Simulation summary

Within GGA-PBEsol, substitutional Sc on the Hf site in Ba2HfTe4 (No. 11) (substitution level 1/4) (remark: doubtful) is found to have a ΔE_sub of -0.32 eV.

Within DFT-LDA, a neutral Ca vacancy defect in Ca2Cu3Ge (No. 194) (36-atom supercell, referenced to the pure elements) (remark: doubtful: it includes the strain energy of another functional's geometry) is found to have an energy of formation of 1.96 eV.

In the lab, undoped CsAgCl2 (Cmcm) shows a band gap of 4.17 eV (powder, UV-vis absorption). A neutral Ag vacancy in CsAgCl2 (P4/nmm) (32-atom cell) was studied in HSE, where its calculated largest spacing between adjacent energy levels near the Fermi level equals 2.945 eV and its maximum site-projected spin moment equals 0.101 μ_B.

Mn3Fe4 (No. 12) was studied in SevenNet-l3i5 (machine-learned potential), where its volume equals 11.2 Å3/atom.

Within r²SCAN, Cs2Li2SiO4 (No. 2) is found to have an electron band mass of 0.52 m0.

Hf4Fe (No. 87) was studied in r²SCAN, where its enthalpy of formation equals 0.00 eV atom⁻¹.

Within GGA-PBEsol, a neutral Pt vacancy (next to 3 Pt) in La2Pt3Sn (P63/mmc) (36-atom cell, from the pure elements) is found to have an energy of formation of 1.38 eV.

Experimentally, Ba2In2O5 (Ima2) has an optical gap of 2.94 eV (at an unstated temperature, by diffuse reflectance spectroscopy, on a polycrystal). Ba2In2O5 (No. 46) was studied in HSE, where its calculated largest spacing between adjacent energy levels near the Fermi level equals 2.285 eV and its calculated E_LUMO − E_HOMO equals 2.285 eV.

Within GGA-PBEsol, the (110) surface of HfTiMoNi (F-43m) (8.8 Å film) is found to have an electronic density of states near the Fermi level (within about 0.2 eV) of 0.865 states/eV per atom.

A 2D sheet of Zr2TiMoSe8 (No. 12) (2L) was studied in r²SCAN, where its calculated bandgap equals 0.00 eV.

A (10-10)-oriented surface of C14 TiZn2 (No. 194) (13.0 Å thick film) was studied in HSE, where its total magnetic moment per atom equals 0.53 μ_B/atom.

The (10-10) surface of SrPtAl2 (R-3m) (9.9 Å film) was studied in r²SCAN, where its nearest-neighbor distance averaged over all atoms equals 2.666 Å, its separation of the film's two opposite outermost atomic planes equals 8.865 Å and its closest atom–atom distance equals 2.433 Å.

Sr8ZnAg (No. 65) was studied in GGA-PBEsol, where its enthalpy of formation equals -0.07 eV atom⁻¹.

Substitutional Cl on the O site in inverse perovskite Ca3SnO (substitution level 1/7) was studied in SevenNet-l3i5 (machine-learned potential), where its ΔE_sub equals 3.08 eV.

Within HSE, a (110) surface slab of NbPdZn2 (slab thickness of about 8 Å, surface indexed in the ordered cell) is found to have a work function Φ of 4.33 eV.

Within optB88-vdW, the (110) surface of PtCuAl (F-43m) (4.1 Å film) is found to have a work function Φ of 4.87 eV.

Within HSE, substitutional Rh on the Ti site in C15 TiCr2 (substitution level 1/8) is found to have an electronic density of states near the Fermi level (within about 0.4 eV) of 0.573 states/eV per atom.

Ta4Rh5In (No. 123) was studied in MACE-MPA-0 (machine-learned potential), where its G_VRH equals 68.24 GPa, its Hill Young's modulus E_H equals 183.7 GPa, its single-crystal elastic constant C11 equals 331.3 GPa, its single-crystal elastic constant C12 equals 126.6 GPa, its single-crystal elastic constant C13 equals 145.2 GPa and its single-crystal elastic constant C33 equals 289.9 GPa.

A (100)-oriented surface of PbSe2 (No. 140) (12.8 Å thick film) was studied in HSE, where its calculated bandgap equals 0.52 eV.

A neutral Ba vacancy defect in BaRhPtIn2 (No. 129) (30-atom supercell, referenced to the pure elements) was studied in MACE-MPA-0 (machine-learned potential), where its energy of formation equals 3.18 eV.

A (100)-oriented surface of SrAuAs (No. 109) (8.8 Å thick film) was studied in BEEF-vdW, where its calculated bandgap equals 0.00 eV.

Within mBEEF, substitutional Co on the Ni site in CuNiP (No. 216) (substitution level 1/8) (remark: doubtful: it includes the strain energy of another functional's geometry) is found to have a ΔE_sub of 0.24 eV.

Within GGA-PBEsol, Pd3NiCu2 (No. 123) is found to have a compression modulus of 192 GPa.

A neutral Y vacancy defect (next to 1 Ir and 5 Te) in Y4IrTe3 (No. 65) (32-atom supercell, referenced to the pure elements) was studied in SevenNet-l3i5 (machine-learned potential), where its energy of formation equals 1.92 eV.

A neutral Rb vacancy (10-fold site) in RbSO2H (C2/m) (40-atom cell, from the pure elements) was studied in MACE-MPA-0 (machine-learned potential), where its energy of formation equals 3.73 eV.

The (100) surface of Y2Pt2In (P4/mbm) (11.5 Å film) was studied in GGA-PBEsol (remark: doubtful), where its electronic density of states near the Fermi level (within about 0.2 eV) equals 0.573 states/eV per atom.

Within GGA-PBEsol, neutral In on the Pd site in Zr2PtPdCu2In2 (No. 115) (32-atom supercell, referenced to the pure elements) is found to have an energy of formation of 1.96 eV.

A (101)-oriented surface of Ti5Mn4Cu (No. 123) (11.6 Å thick film) was studied in PET-OMat-S (machine-learned potential), where its γ_surf equals 2.16 J/m^2.

A neutral As vacancy (8-fold site) in TaAs2 (C2/m) (36-atom cell) was studied in r²SCAN, where its average nearest-neighbor outward relaxation at the defect site equals 0.002 Å and its maximum host-atom displacement equals 0.154 Å.

Within HSE, neutral In on the Sc site (site 1 of 4) in YSc4InN6 (No. 156) (36-site supercell) is found to have a calculated largest spacing between adjacent energy levels near the Fermi level of 1.526 eV and a calculated E_LUMO − E_HOMO of 1.526 eV.

Within MACE-MPA-0 (machine-learned potential), substitutional Nb on the Mn site in MnTe2 (No. 63) (substitution level 1/8) (remark: doubtful: it includes the strain energy of another functional's geometry) is found to have a ΔE_sub of -0.56 eV.

Within r²SCAN, substitutional N on the O site (site 1 of 2) in NaLa2TaO6 (No. 146) (substitution level 1/24) is found to have a total spin moment per cell of 1 μ_B and a maximum site-projected spin moment of 0.537 μ_B.